K₂Pb₂Ge₂O₇ in P3̄ | r2SCAN+rVV10 | volume: 17.2 Å³/atom
TbVO₃ in Pnma | DFT (r2SCAN) | volume: 11.3 Å³/atom
Cu₂Ge in Pnma | DFT (r2SCAN) | volume: 13.2 Å³/atom
cubic gallium(III) antimonide | DFT (r2SCAN) | volume: 28.8 Å³/atom
NpCo2Ge2 in I4/mmm | DFT (r2SCAN) | volume: 16.2 Å³/atom
gallium monosulfide in R3̄m | r2SCAN+rVV10 | volume: 21.6 Å³/atom; vs observed: GaS (P63/mmc): volume 21.57 Å³/atom (diffraction)
Cu₂CdSnSeS₃ in Cm | r2SCAN+rVV10 | volume: 21.7 Å³/atom
stannite Cu₂HgSnSe₄ in I4̄2m | DFT (r2SCAN) | volume: 24.7 Å³/atom; vs observed: volume 24.25 Å³/atom (diffraction)
TiW₃P₄ in P6̄m2 | DFT (r2SCAN) | volume: 14.6 Å³/atom
Th3Pt in Pnma | DFT (r2SCAN) | volume: 29.2 Å³/atom
Mg₇Ga₄ in P6̄m2 | DFT (r2SCAN) | volume: 20.0 Å³/atom
Ca2LaAuF8 in I4/mmm | DFT (r2SCAN) | volume: 14.8 Å³/atom